Calculated properties

r²SCAN+rVV10 predicts that RhAl3O6 (C2) has a mean atomic volume of 9 Å³/atom. r²SCAN+rVV10 predicts that LiCaBi (Pnma) has a mean atomic volume of 26 Å³/atom. r2SCAN predicts that K4Au3I (R-3m) has a mean atomic volume of 33 Å³/atom. r²SCAN+U+rVV10 predicts that Cu2CoBr4 (I-42m) has a mean atomic volume of 24 Å³/atom. r²SCAN+U gives Ti2CrO5 (C2/m) a mean atomic volume of 11 Å³/atom. When Ti2CrO5 (C2/c) is measured, the volume is 10.37 Å³/atom (diffraction). PBE gives Ag2NiCs4O2 (P42/mmc) a mean atomic volume of 38 Å³/atom. r2SCAN predicts that CoSiP (Pmn21) has a mean atomic volume of 13 Å³/atom. r²SCAN+U+rVV10 gives NiCl2 (Imm2) a mean atomic volume of 19 Å³/atom. In experiments on NiCl2 (R-3m), the volume is 20.31 Å³/atom (diffraction). r²SCAN+U gives Mn2K3F9 (R3m) a mean atomic volume of 16 Å³/atom. r2SCAN predicts that MgNa6SeS3 (Cmc21) has a mean atomic volume of 23 Å³/atom. r2SCAN gives CrCsTe2 (R3m) a mean atomic volume of 33 Å³/atom. PBE predicts that Zr4Ru4Rh3As6 (I4/mmm) has a mean atomic volume of 16 Å³/atom. r²SCAN+D3 predicts that CaF2·5H2O (P1) has a mean atomic volume of 9 Å³/atom. r2SCAN predicts that LiCdSb (F-43m) has a mean atomic volume of 25 Å³/atom. r2SCAN gives Mo2FeCdO8 (I-4) a mean atomic volume of 12 Å³/atom. PBE gives LuSbF6 (P21/m) a mean atomic volume of 14 Å³/atom. r²SCAN+rVV10 gives CrYS3 (Pnma) a mean atomic volume of 19 Å³/atom. r²SCAN+rVV10 gives CsSnAs (C2/m) a mean atomic volume of 36 Å³/atom. r2SCAN gives V4Co2Ni3Si3 (Amm2) a mean atomic volume of 12 Å³/atom. r2SCAN gives CoLiGe (P4/nmm) a mean atomic volume of 15 Å³/atom. r2SCAN predicts that Ba2OS (R-3m) has a mean atomic volume of 27 Å³/atom. r²SCAN+U gives VSbO3 (Pnma) a mean atomic volume of 12 Å³/atom. r2SCAN gives CoBa2F6 (Fm-3m) a mean atomic volume of 15 Å³/atom. r²SCAN+rVV10 predicts that Be2AsI (C2/m) has a mean atomic volume of 22 Å³/atom. r2SCAN predicts that CuRb7F9 (C2/m) has a mean atomic volume of 21 Å³/atom. r²SCAN+rVV10 gives PdCuNaBr6 (R3) a mean atomic volume of 25 Å³/atom. rev-vdW-DF2 predicts that InPtHfLi (F-43m) has a mean atomic volume of 17 Å³/atom. r2SCAN predicts that Be3SeS2 (P3m1) has a mean atomic volume of 15 Å³/atom. PBE gives Pt3MgSr2 (R-3m) a mean atomic volume of 21 Å³/atom. r2SCAN gives Ir5Si3 (Pbam) a mean atomic volume of 14 Å³/atom. r2SCAN gives UThRb2O6 (P4/mmm) a mean atomic volume of 18 Å³/atom. r²SCAN+rVV10 gives BaNbO5H3 (P1) a mean atomic volume of 11 Å³/atom.